Calculated properties

r²SCAN run on SnHf2SiO8 [I-4m2] (remark: doubtful) finished: hole effective mass m_h* harmonically averaged over directions = 4.000 mₑ
GGA-PBE run on MoNbSe4, isolated sheet, under an in-plane biaxial strain of +1.6% finished: theoretical bandgap energy = 0.0 eV
r²SCAN run on KAs4O6I [P6/mmm] finished: formation enthalpy = -1.4 eV per atom
GGA-PBEsol run on MoTi4C5 [R-3m] finished: theoretical bandgap energy = 0.0 eV
GLLB-SC run on AlGa2As3 [Imm2], (001) in-plane biaxial strain of -2% finished: hole effective mass m_h* harmonically averaged over directions = 0.179 mₑ
r²SCAN+D3(BJ) run on Se [P3121], (0001) in-plane biaxial strain of -1% (remark: doubtful: it relaxed to a cell whose proportions differ from the given one's by over 8%) finished: volume per atom = 26 Å³ per atom; vs experiment: unstrained Se (P3221): volume 27.10 Å³/atom (diffraction)
GGA-PBE run on GaCuSSe [Cc], (100) in-plane biaxial strain of +1.2% finished: longest Se–X distance (X = first-shell neighbor) = 2.483 Å, out-of-plane strain normal to (100) = -0.763 %
GGA-PBEsol run on Nb2PbCaO6 [P4mm] finished: a-axis length = 4.019 Å, c = 8.046 Å, D_calc = 6.760 g/cm3, mean nearest-neighbour distance = 2.122 Å
r²SCAN run on weberite-type TaY3O7 [C2221] (remark: doubtful: it includes the strain energy of another functional's geometry) finished: formation enthalpy = -3.8 eV per atom
GGA-PBEsol run on CdO, sheet finished: mean density of states in a window of roughly ±0.2 eV centred on E_F = 0.083 states/eV per atom
GFN1-xTB (tight binding) run on 2H-WSe2 [P63/mmc], (0001) in-plane biaxial strain of +1.5% finished: volume per atom = 19 Å³ per atom; vs experiment: unstrained WSe2 (P63/mmc): volume 20.15 Å³/atom (diffraction)
GGA-PBE run on Al2GaInN4 [P-42m] finished: effective mass of electrons = 0.20 mₑ
HSE06@PBE run on PtHf4S8TeSe, isolated sheet finished: theoretical direct gap E_g,dir = 0.808 eV
GFN1-xTB (tight binding) run on 4H-Ge [P63/mmc], (10-10) in-plane biaxial strain of +1.5% finished: strain energy = 4.151 meV/atom, average in-plane stress (tensile positive) = 1.819 GPa
HSE06@PBE run on SnZrHfS6 [P3m1], (0001) in-plane biaxial strain of -1% finished: theoretical direct gap E_g,dir = 2.458 eV
GGA-PBEsol run on VPO5 [C2/m], +4.5% shear strain between [010] and [100] finished: mean nearest-neighbour distance = 1.551 Å, minimum distance from O to its nearest neighbors = 1.540 Å, longest O–X distance (X = first-shell neighbor) = 1.567 Å
GGA-PBE run on ZrTi3O8 [P-4m2], -3.6% biaxial strain in the (110) plane, other dimensions held finished: strain energy = 40.92 meV/atom, average in-plane stress (tensile positive) = -15.23 GPa
GW (G0W0@PBEsol) run on ScBiSe2Te [R3m] finished: theoretical bandgap energy = 1.9 eV
LAK run on RuLaSr2O6 [R-3] finished: net magnetic moment μ = 0.3 μ_B/atom
MS2 run on TiHfPb2O6 [Pmm2], (001) in-plane biaxial strain of -0.8% (remark: doubtful) finished: hole effective mass m_h* harmonically averaged over directions = 0.528 mₑ
r²SCAN run on Ba2TiPbO6 [P4/mmm], at 10 GPa finished: theoretical bandgap energy = 0.6 eV
MACE-MPA-0+D3(BJ) (machine-learned potential) run on Al2NP [R3m] finished: formation enthalpy = -0.8 eV per atom
PBE+D3(BJ) run on In6GeSSe4, isolated sheet (remark: doubtful: a label or description may not fit the structure that was computed) finished: formation enthalpy = -0.3 eV per atom
GGA-PBEsol run on Hf3GeO8 [Pmm2], at 3 GPa finished: longest Ge–X distance (X = first-shell neighbor) = 1.942 Å, volumetric change = -1.633 %
MACE-MPA-0 (machine-learned potential) run on GePb4 [R-3m] finished: formation enthalpy = 0.3 eV per atom
GGA-PBE run on Hg2SSe [Pmn21] (remark: doubtful: it includes the strain energy of another functional's geometry) finished: energy per atom referenced to the Cm atomic arrangement = -0.795 meV/atom
MACE-MPA-0 (machine-learned potential) run on NbZr2HfN4 [R3m], +0.75% strain applied along the [0001] axis finished: strain energy = 0.505 meV/atom, σ (uniaxial, tension positive) = 1.836 GPa
DFT-LDA run on TiZrN2 [P-6m2], (0001) in-plane biaxial strain of +0.75% finished: volume per atom = 10 Å³ per atom
GGA-PBEsol run on CoCuSi2 [Pmc21], +0.75% biaxial strain in the (001) plane finished: longest Co–X distance (X = first-shell neighbor) = 2.355 Å, out-of-plane strain normal to (001) = -0.665 %
r²SCAN run on Ba2LaSbO6 [R-3], +2% biaxial strain in the (0001) plane, other dimensions held finished: strain energy = 11.53 meV/atom, average in-plane stress (tensile positive) = 5.435 GPa
HSE06@PBE run on AgLuCs2I6 [Fm-3m], [110], [001] shear strain component = +1.5% finished: theoretical bandgap energy = 3.2 eV
PET-OMAD-S+D3(BJ) (machine-learned potential) run on WMo3S8 [Pmm2] finished: G_VRH = 51.65 GPa, Hill Young's modulus E_H = 127.9 GPa, ν_VRH = 0.238